Computed values

cubic SrCaY₄O₈ in F4̄3m, #216 by GGA-PBEsol -> mean atomic volume 15.9 Å^3/atom
monoclinic HfV₆Mn₂ in C2/m, #12 by GGA-PBEsol -> mean atomic volume 13.1 Å^3/atom
tetragonal CH₄N₂Se in P4/nmm, #129, at 0.5 GPa by HSE06+D3 -> lattice constant a 5.526 Å, c lattice constant 6.237 Å, density 2.145 g/cm3, mean nearest-neighbor separation 1.158 Å, minimum first-shell distance around N 1.029 Å, longest N bond length in the first coordination shell 1.182 Å
monoclinic Y₂CuAgSe₄ in Pm, #6 by vdW-DF3-opt2 -> computed lowest direct band-gap energy E_dir 1.297 eV
orthorhombic YMnFeSi₂ in F222, #22, at 12 GPa by GGA-PBEsol -> lattice constant a 5.311 Å, b 9.757 Å, c lattice constant 16.02 Å, density 6.140 g/cm3, mean nearest-neighbor separation 2.376 Å, minimum first-shell distance around Fe 2.238 Å
rhombohedral RbYIn₂Br₆ in R3, #146 by HLE17 -> hole effective mass (harmonic mean over directions) 1.611 mₑ
tetragonal CuAlTiSe₄ in I4̄, #82 by r²SCAN -> heat of formation -0.89 eV atom⁻¹
8H-SiC in P6₃mc, #186 by GW (G₀W₀@HSE06) -> onset energy of strong light absorption (abs. coeff. 10/μm) 5.755 eV, optical reflectivity at a wavelength of 589 nm 18.77 %, n(589 nm) 2.529, Im(ñ) at 589 nm 0.000, n(193 nm) 3.660, Im(ñ) at 193 nm 0.472 [lab value: SiC (moissanite, P63mc): refractive index = 2.67]
triclinic C₆H₁₆O₁₄ in P1̄, #2, at 8 GPa by HSE06+D3 -> mean atomic volume 6.2 Å^3/atom [lab value: C6H16O14 (P-1) at ambient pressure: volume = 7.50 Å³/atom (295 K, diffraction)]
tetragonal Nb₂Si₃C₅ in I4̄m2, #119, -1.2% biaxial strain in the (001) plane by SevenNet-l3i5 (machine-learned potential) -> strain energy per atom 2.708 meV atom⁻¹, average in-plane stress (tensile positive) -2.983 GPa
HgGaCl4 in P-1 by PBEsol+D3(BJ) -> mean atomic volume 23.1 Å^3/atom
monoclinic C₁₀H₈As₃O₆Ta in C2, #5 by HISS -> me* 0.95 mₑ
cubic Ti₂Cu in Fd3̄m, #227 by r²SCAN -> net magnetization 0.50 μ_B/atom
tetragonal TaIrNi₂ in P4/mmm, #123 by HSE -> computed energy gap 0.00 eV
tetragonal UAu₂Si₂ in P4/nmm, #129 by PBEsol+SOC (remark: not the ground state) -> net magnetization 0.44 μ_B/atom
cubic YAuCu₄ in F4̄3m, #216 by MACE-MPA-0 (machine-learned potential) -> bulk modulus B 109 GPa